Calculated properties

Q: What does GGA-PBE give for GeMgO4Zn (No. 24) (-1.2% uniaxial deformation along [010])?
A: The cell volume per atom is 12.5 Å³ per atom.

Q: What does Stillinger-Weber (force field) give for Cd2SeTe (No. 115) (biaxially strained by +2% in the (001) plane) (remark: without LO-TO splitting)?
A: The highest phonon wavenumber at q = 0 (without LO–TO splitting) is 239 1/cm.

Q: What does GGA-PBE give for B2CrTm2 (No. 62) (remark: 4f levels left out)?
A: The calculated k-mesh bandgap (can be wider than the actual bandgap, values under 0.1 eV given as 0) is 0.00 eV.

Q: What does PET-OMat-S (machine-learned potential) give for marcasite-type OsSb2 (-2% uniaxial deformation along [100]) (remark: without LO-TO splitting)?
A: The highest phonon wavenumber at q = 0 (without LO–TO splitting) is 233 1/cm.

Q: What does HSE06@PBE give for GeSe12Si2Sn3 (No. 3) (under 2.5 GPa)?
A: The calculated energy gap is 1.43 eV.

Task: estimate the LAK result for AlCoRu (No. 216) (in the unit cell of CoCuAl).
Answer: net spin moment 0.91 μ_B/atom

Task: estimate the PBE+D3 result for t-Te ([1-100]–[0001] shear strain: +4.5%).
Answer: strain energy Es 9.383 meV atom⁻¹ and σ_shear 2.081 GPa

Q: What does GGA-PBEsol give for BaO6SrTi2 (No. 38)?
A: The me* is 0.62 m_0.

Q: What does PW91 give for wolframite NiO4W (biaxially strained by +0.75% in the (001) plane)?
A: The me* is 1.01 m_0.

Task: estimate the PET-OMAD-S (machine-learned potential) result for AlAs4In3 (No. 8) (biaxially strained by -1% in the (001) plane).
Answer: cell volume per atom 26.5 Å³ per atom

Task: estimate the GGA-PBEsol result for CdZn2O3 (Cm) (+2.4% biaxial strain in the (001) plane).
Answer: longest O–X distance (X = first-shell neighbor) 2.192 Å and relative change in the (001) interplanar spacing -2.253 %

Q: What does optB88-vdW give for AlGaP2 (No. 115)?
A: The cell volume per atom is 21.2 Å³ per atom.

Q: What does GGA-PBEsol give for Ge4SiC3 (P3m1) (remark: doubtful)?
A: The D(E) averaged from about 0.2 eV below to about 0.2 eV above EF is 0.244 states/eV per atom.

Q: What does SevenNet-0+D3(BJ) (machine-learned potential) give for AlGaO6Sc2 (No. 146)?
A: The GH is 82.39 GPa, the Hill-averaged Young's modulus is 215.4 GPa, the C11 is 333.3 GPa, the C12 is 166.4 GPa, the C13 is 115.7 GPa and the C33 is 248.3 GPa.

Task: estimate the MACE-MPA-0 (machine-learned potential) result for CoMnO2 (No. 141).
Answer: bulk modulus 154 GPa

Task: estimate the PET-MAD-S 1.6 (machine-learned potential) result for TiWO5 (Pm) (-3.6% uniaxial strain along [001]).
Answer: strain energy Es 6.283 meV atom⁻¹ and σ (uniaxial, tension positive) -5.146 GPa

Task: estimate the LAK result for Co2GePt2Si3 (No. 6).
Answer: D(E) averaged from about 0.2 eV below to about 0.2 eV above EF 0.157 states/eV per atom

Task: estimate the GGA-PBEsol result for HfLaNaO6Sn (No. 82) (-0.8% uniaxial deformation along [110]).
Answer: me* 0.61 m_0

Q: What does GGA-PBEsol give for AsO7VZn2 (No. 12)?
A: The length of lattice vector a is 10.68 Å, the unit cell dimension b is 8.712 Å, the lattice parameter c is 6.217 Å, the mass per unit volume is 4.650 g/cm3, the mean NN distance is 1.779 Å and the β (conventional cell) is 114.4 °.

Q: What does GGA-PBEsol give for NaSbS2 (R-3m)?
A: The cell volume per atom is 22.3 Å³ per atom.
When NaSbS2 (P-1) is measured, the volume is 23.95 Å³/atom (diffraction).

Q: What does GLLB-SC give for SnGeSe2 (Pmn21) (remark: doubtful)?
A: The me* is 0.24 m_0.

Task: estimate the GGA-PBEsol result for O5SnW (No. 8) (+1.5% biaxial strain parallel to (001), zero out-of-plane strain).
Answer: strain energy Es 5.745 meV atom⁻¹ and average in-plane stress (tensile positive) 4.512 GPa

Task: estimate the EAM (force field) result for Mg2Pb (No. 225) (+1.5% uniaxial deformation along [001]).
Answer: strain energy Es -0.115 meV atom⁻¹ and σ (uniaxial, tension positive) -0.086 GPa

Task: estimate the GGA-PBE result for rutile SnO2 (P42/mnm).
Answer: cell volume per atom 13.0 Å³ per atom
Experiment gives SnO2 (P42/mnm) a volume of 11.97 Å³/atom (diffraction).